First-principles data

CsZnGaF6 in Imma, no. 74 by r²SCAN0 (remark: without LO-TO splitting) → top zone-centre optical mode 621 cm-1
Li5Fe5Cr2O12 in C2, no. 5 by r²SCAN+U (remark: without LO-TO splitting) → top zone-centre optical mode 640 cm-1
Li2TiSiO5 in Pnma, no. 62 by r2SCAN (remark: without LO-TO splitting) → top zone-centre optical mode 1043 cm-1
Lu2Hf2O7 in C2/m, no. 12 by r²SCAN0 (remark: without LO-TO splitting) → top zone-centre optical mode 897 cm-1
KC2O2N5 in P-1, no. 2 by r2SCAN (remark: without LO-TO splitting) → top zone-centre optical mode 1659 cm-1
CuAu-I-type Ga2SbAs by HSEsol (remark: without LO-TO splitting) → top zone-centre optical mode 254 cm-1
La2MgTiO6 in P21/c by r2SCAN (remark: without LO-TO splitting) → top zone-centre optical mode 712 cm-1; vs measured: highest zone-centre phonon = 722.2 cm⁻¹ (powder, Raman)
Bi2(SeO3)2(SeO4) in C2/c, no. 15 by r²SCANh (remark: without LO-TO splitting) → top zone-centre optical mode 905 cm-1
Ag2HgGeTeS3 in P1, no. 1 by r²SCANh (remark: without LO-TO splitting) → top zone-centre optical mode 363 cm-1
Sr4Cu2O7 in P21/c by HSE06 (remark: without LO-TO splitting) → top zone-centre optical mode 716 cm-1
Ba2Mg(BO3)2 in R-3m, no. 166 by r2SCAN (remark: without LO-TO splitting) → top zone-centre optical mode 1231 cm-1
ZnAl2O4 in R-3, no. 148 by r²SCAN0 (remark: without LO-TO splitting) → top zone-centre optical mode 899 cm-1; vs measured: ZnAl2O4 (Fd-3m): highest zone-centre phonon = 758 cm⁻¹ (single crystal, Raman)
zinc-blende MgS by r2SCAN (remark: without LO-TO splitting) → top zone-centre optical mode 336 cm-1; vs measured: MgS (Fm-3m): highest zone-centre phonon = 240 cm⁻¹ (infrared spectroscopy)
Mg3V2O8 in Cmce by r2SCAN (remark: without LO-TO splitting) → top zone-centre optical mode 926 cm-1
SrMg2Ga2N4 in P4/m by r2SCAN (remark: without LO-TO splitting) → top zone-centre optical mode 749 cm-1
BaY2O4 in Pnma, no. 62 by r2SCAN (remark: without LO-TO splitting) → top zone-centre optical mode 573 cm-1